Within HSE06, YBO2Se (Cmc21) is found to have a magnetic moment of 0.00 Bohr magnetons per atom.
Ga2GeO5 (Pnnm) was studied in r2SCAN, where its position of the hole polaron level relative to the valence band edge equals 2.16 eV and its STH binding energy equals 0.934 eV.
Within G0W0@r²SCAN (with r²SCAN's spin-orbit coupling added), rosiaite-type SrSb2O6 is found to have a calculated Eg^dir (G0W0+SOC) of 5.95 eV and a lowest direct bandgap relative to the fundamental bandgap (one-shot GW with spin-orbit interaction) of 0.26 eV.
Within r²SCAN+rVV10, Fe3GeTe2 (P63/mmc) is found to have a magnetic moment of 1.16 Bohr magnetons per atom. In the lab, it shows a saturation moment per atom of 0.7391 μB (2 K, vibrating-sample magnetometry).
InSiS3 (R-3) was studied in r²SCAN+rVV10, where its magnetic moment equals 0.00 Bohr magnetons per atom.
Hf4ON (100) (P2/m) was studied in r²SCAN+rVV10, where its E_surf equals 2.19 J m-2.
Hf12Zr4CN15 (P-3m1) (no spin) was studied in r2SCAN, where its calculated band-gap energy equals 0.00 eV.
elpasolite Rb2KFeF6 (110) was studied in r²SCAN+U, where its E_surf equals 0.39 J m-2.